DFT results

| compound | space group | system | functional | calculated energy band gap [eV] | expt. |
|---|---|---|---|---|---|
| Sc2LiCuO4 | R-3m | 2 + 2 superlattice | PBEsol | 2.28 | - |
| GaS | No. 166 | -1.5% strain along the [0001] axis, no transverse cell relaxation | GW (G0W0@HSE06) | 2.64 | GaS (3-layer polytype, R-3m): band gap = 2.55 eV (film, room-temperature photoluminescence) |
| MgSiO3 | No. 12 | - | evGW@r2SCAN | 8.55 | MgSiO3 (enstatite, Pbca): band gap = 8.8 eV (300 K, normal-incidence specular reflectance) |
| BaIn4Ge2Si | No. 123 | lattice fixed to that of BaMg4Ge2Si | HSE06 | 0.00 | - |
| ordered LiSn0.5Ge0.5SeS | No. 8 | - | HSE06 | 2.41 | - |
| LiGaSTe | No. 9 | - | PBEsol | 2.09 | - |
| SnPbGe2 | No. 156 | - | mTASK | 0.00 | - |
| VIrCo | No. 194 | -1.5% (0001) biaxial strain | HSE06 | 0.00 | - |
| Cd2Hg2STe3 | P3m1 | - | HSE06 | 0.24 | - |
| Sc6CoIr3Sn2 | No. 107 | - | PBEsol | 0.00 | - |
| KRbSiF2Cl4 | No. 8 | - | BLYP | 4.43 | - |
| D019 WCo3 | No. 194 | -1% axial strain in the [0001] direction | PBEsol+DMFT | 0.00 | - |
| MgAgCu2 | No. 123 | lattice fixed to that of MgRhCu2 | HSE06 | 0.00 | - |
| TiNb2Co | Imm2 | - | PBEsol+DMFT | 0.00 | - |
| ordered Sc0.5Al0.5N | No. 123 | +1.2% (001) biaxial strain | PBEsol | 0.60 | - |
| SnO | No. 31 | under +1.2% shear between [100] and [001] | GLLB-SC | 2.56 | unstrained SnO (P4/nmm): band gap = 0.7 eV (indirect, approximate) |